## YTaN2O (space group Ima2)
GGA-PBEsol results
volume: 12 Å³/atom

## HfCoAl (space group P31m), neutral Hf(Co) center (9-fold site), 27-atom cell, from the pure elements
vdW-DF-cx results
remark: doubtful: it includes the strain energy of another functional's geometry
formation energy: 3.0 eV

## Ca4RhAg3 (space group R-3m), (10-10)-oriented surface, 4.4 Å film
LDA results
remark: doubtful
density of states within about 0.2 eV of the Fermi level: 0.536 states/eV per atom

## LaSnSe (space group I4/mmm), neutral Sn(i) center, 30-atom cell, from the pure elements
GGA-PBEsol results
remark: doubtful
formation energy: 0.2 eV

## WNbS4 (space group P-6m2), Fe(Nb) center, 1 in 4
rev-vdW-DF2 results
density of states within about 0.4 eV of the Fermi level: 0.196 states/eV per atom

## SrTaNO2 (space group Ima2)
GGA-PBEsol results
median energy of the optical transitions: 4.726 eV

## Cu3Nb2O8 (space group P-1), In(Cu) center (site 1 of 2), 1 in 6
HSE results
remark: not the ground state; doubtful
calculated widest gap near the Fermi level: 1.751 eV
observed: Cu3Nb2O8 (P-1): band gap 2.5 eV (film, 145 nm, 295 K, UV-vis absorption edge)

## Co2AuCuSn4 (space group P-3m1)
GGA-PBEsol results
density of states within about 0.2 eV of the Fermi level: 0.604 states/eV per atom